1. delafossite AgAlO2 in R-3m, +1.5% shear strain between [0001] and [11-20]: SG4 (remark: without LO-TO splitting) top optical phonon 692 cm⁻¹ [measured: unstrained AgAlO2 (3-layer polytype, R-3m): highest zone-centre phonon = 711 cm⁻¹ (powder, Raman)]
2. AgNi5 in Pmmm: DFT-PBEsol bulk modulus 195 GPa